First-principles data

Within rev-vdW-DF2, SnSi₃C₂Ge₂ [Pm, no. 6] (at 5 GPa) is found to have a density of states within about 0.2 eV of the Fermi level of 0.238 states/eV per atom. A15 Nb₃Ga [Pm3̄n, no. 223] was studied in DFT (PBE), where its density of states within about 0.2 eV of the Fermi level equals 1.425 states/eV per atom. Within rev-vdW-DF2, B2 RuAl is found to have a density of states within about 0.2 eV of the Fermi level of 0.802 states/eV per atom, a mean Fermi velocity of 5.553 10⁵ m/s, a shear modulus (Hill average) of 107.0 GPa, a Young's modulus (Hill average) of 273.4 GPa, an elastic constant C11 of 319.6 GPa and an elastic constant C12 of 148.0 GPa. Measurements on it find a shear modulus of 106 GPa (polycrystal, experimental column of Table 8) and a Young's modulus of 271 GPa (polycrystal, experimental column of Table 8). Within DFT (PBEsol), SrLaFeTiO₆ [F4̄3m, no. 216] (+0.75% uniaxial strain along [111]) is found to have a density of states within about 0.2 eV of the Fermi level of 0.392 states/eV per atom, a spin polarisation near the Fermi level of -99.99 %, a largest spin moment on one atom of 0.933 μB, an energy relative to the unstrained cell of 0.474 meV/atom and a uniaxial stress, positive in tension of 1.974 GPa. CrN [P6̄m2, no. 187] (+2.25% shear strain between [1-100] and [11-20]) was studied in LAK, where its density of states within about 0.2 eV of the Fermi level equals 0.735 states/eV per atom, its mean Fermi velocity equals 3.226 10⁵ m/s, its energy relative to the unstrained cell equals 3.300 meV/atom and its shear stress equals 5.738 GPa. Within vdW-DF-cx, LiTi₃Se₆ [P3̄m1, no. 164] is found to have a density of states within about 0.2 eV of the Fermi level of 0.418 states/eV per atom. SrCaRu₂O₆ [P4/mmm, no. 123] (at 8 GPa) was studied in r2SCAN meta-GGA (remark: doubtful), where its density of states within about 0.2 eV of the Fermi level equals 0.201 states/eV per atom and its largest spin moment on one atom equals 1.065 μB. Within DFT (PBEsol), Rb₃Sr [Pm3̄m, no. 221] is found to have a density of states within about 0.2 eV of the Fermi level of 1.105 states/eV per atom and a mean Fermi velocity of 4.618 10⁵ m/s. NbRh3 [Pm-3m] was studied in LDA (VWN), where its density of states within about 0.2 eV of the Fermi level equals 0.553 states/eV per atom and its mean Fermi velocity equals 5.321 10⁵ m/s. ThRu₃Si₂ [P6/mmm, no. 191] (+3% biaxial strain in the (11-20) plane, other dimensions held) was studied in AM05, where its density of states within about 0.2 eV of the Fermi level equals 0.736 states/eV per atom. Within DFT (PBEsol), AuSbSe2 [P3m1] (remark: doubtful) is found to have a density of states within about 0.2 eV of the Fermi level of 0.021 states/eV per atom. Within DFT (PBE), Sr₂NbZrO₆ [P4/mmm, no. 123] is found to have a density of states within about 0.2 eV of the Fermi level of 0.230 states/eV per atom, a shear modulus (Hill average) of 83.63 GPa, a Young's modulus (Hill average) of 214.1 GPa, an elastic constant C11 of 329.7 GPa, an elastic constant C12 of 77.36 GPa and an elastic constant C13 of 81.51 GPa. Within PW91, Na₃ScAs₂ [Cmmm, no. 65] (remark: doubtful) is found to have a density of states within about 0.2 eV of the Fermi level of 0.330 states/eV per atom. Within r2SCAN meta-GGA, TaNb4N5 [C2/m] is found to have a density of states within about 0.2 eV of the Fermi level of 0.382 states/eV per atom. CoPdCu [P3̄m1, no. 164] (+0.75% biaxial strain in the (0001) plane) was studied in LAK, where its density of states within about 0.2 eV of the Fermi level equals 0.664 states/eV per atom, its spin polarisation near the Fermi level equals -58.70 % and its largest spin moment on one atom equals 2.106 μB. AuZn [P6₃/mmc, no. 194] (on the lattice of AuSn) was studied in vdW-DF, where its density of states within about 0.2 eV of the Fermi level equals 0.231 states/eV per atom. Within PBE+D3(BJ), ZrSnSe4 [P-3m1] (on the lattice of ZrSnS4) is found to have a density of states within about 0.2 eV of the Fermi level of 0.160 states/eV per atom. Within SCAN, CuIn4AuSn4 [C2] (remark: doubtful: the k-mesh, or the interpolation on it, may be too coarse) is found to have a density of states within about 0.2 eV of the Fermi level of 0.350 states/eV per atom. WMoO₄ [I4̄m2, no. 119] (at 5 GPa) was studied in DFT (PBEsol), where its density of states within about 0.2 eV of the Fermi level equals 0.298 states/eV per atom. Within AM05, Sn₅C₄Ge [R3m, no. 160] (at 2.5 GPa) is found to have a density of states within about 0.2 eV of the Fermi level of 0.173 states/eV per atom. ScPd₃ [Pm3̄m, no. 221] (on the lattice of ScAl3) was studied in DFT (PBE), where its density of states within about 0.2 eV of the Fermi level equals 0.638 states/eV per atom and its mean Fermi velocity equals 3.673 10⁵ m/s. Within DFT (PBEsol), TaSi [Cmmm] is found to have a density of states within about 0.2 eV of the Fermi level of 0.410 states/eV per atom and a mean Fermi velocity of 8.325 10⁵ m/s. Within DFT (PBEsol), TiVP2 [Imm2] (remark: doubtful: the smearing may have much effect on the result) is found to have a density of states within about 0.2 eV of the Fermi level of 0.945 states/eV per atom, a mean Fermi velocity of 1.775 10⁵ m/s and a largest spin moment on one atom of 0.000 μB. CuPb₂Sn₂ [Ccc2, no. 37] (on the lattice of AuPb2Sn2) was studied in DFT (PBEsol), where its density of states within about 0.2 eV of the Fermi level equals 0.521 states/eV per atom.